Crystal	Space group	Case	Method	Result	expt.
ScIn2AlN4	R-3m, #166	(0001) in-plane biaxial strain of +3.6%	DFT-PBEsol	a-axis lattice constant 3.277 Å; c-axis length 30.33 Å; density ρ 6.317 g/cm^3; average distance from each atom to its closest neighbor 2.245 Å; shortest Sc–neighbor distance in the first coordination shell 2.252 Å; longest center-to-vertex distance in the Sc coordination polyhedron 2.252 Å	-
Si5C	P-6m2, #187	-	DFT-r2SCAN	a-axis lattice constant 3.576 Å; c-axis length 18.09 Å; density ρ 2.527 g/cm^3; average distance from each atom to its closest neighbor 2.130 Å; shortest C–neighbor distance in the first coordination shell 1.926 Å; longest center-to-vertex distance in the C coordination polyhedron 2.139 Å	-
LiNbO3-type ZnSnO3	R3c	-	DFT-r2SCAN	a-axis lattice constant 5.270 Å; c-axis length 14.02 Å; density ρ 6.857 g/cm^3; average distance from each atom to its closest neighbor 2.002 Å; average distance d_avg from Zn to the 3 nearest atoms 1.992 Å	a = 5.262, c = 14.003 Å (powder)
BaNiSn3	I4mm, #107	(001) in-plane biaxial strain of -1%	DFT-r2SCAN	a-axis lattice constant 4.782 Å; c-axis length 11.06 Å; density ρ 7.251 g/cm^3; average distance from each atom to its closest neighbor 2.757 Å; shortest Ni–neighbor distance in the first coordination shell 2.552 Å; longest center-to-vertex distance in the Ni coordination polyhedron 2.600 Å	unstrained BaNiSn3 (I4mm): a = 4.82 Å (single crystal, single-crystal X-ray diffraction)
lanthanum yttriate	P-3m1, #164	under 7.5 GPa	DFT-r2SCAN	a-axis lattice constant 3.759 Å; c-axis length 11.61 Å; density ρ 6.447 g/cm^3; average distance from each atom to its closest neighbor 2.317 Å; shortest O–neighbor distance in the first coordination shell 2.229 Å; longest center-to-vertex distance in the O coordination polyhedron 3.088 Å	-
r-boron nitride	R3m, #160	under 4 GPa	r²SCAN+rVV10	a-axis lattice constant 2.494 Å; c-axis length 9.051 Å; density ρ 2.536 g/cm^3; average distance from each atom to its closest neighbor 1.440 Å; shortest B–neighbor distance in the first coordination shell 1.440 Å; longest center-to-vertex distance in the B coordination polyhedron 1.440 Å	BN (r-BN, R3m) at ambient pressure: a = 2.504, c = 10.01 Å; BN (rhombohedral, R3m) at ambient pressure: density = 2.25 g/cm³
magnesium monoxide	P4_2/mnm, #136	uniaxial strain ε = -1.5% along [110]	DFT-r2SCAN	a-axis lattice constant 5.448 Å; c-axis length 3.287 Å; density ρ 2.745 g/cm^3; average distance from each atom to its closest neighbor 1.946 Å; shortest Mg–neighbor distance in the first coordination shell 1.942 Å; longest center-to-vertex distance in the Mg coordination polyhedron 1.988 Å	unstrained MgO (periclase, cubic, Fm-3m): density = 3.6 g/cm³
magnesium carbodiimide	R-3m, #166	(0001) in-plane biaxial strain of +0.75%	DFT-HSE06	a-axis lattice constant 3.295 Å; c-axis length 14.07 Å; density ρ 2.423 g/cm^3; average distance from each atom to its closest neighbor 1.469 Å; shortest N–neighbor distance in the first coordination shell 1.222 Å; longest center-to-vertex distance in the N coordination polyhedron 1.222 Å	unstrained MgCN2 (R-3m): a = 3.273, c = 14.128 Å (powder X-ray diffraction)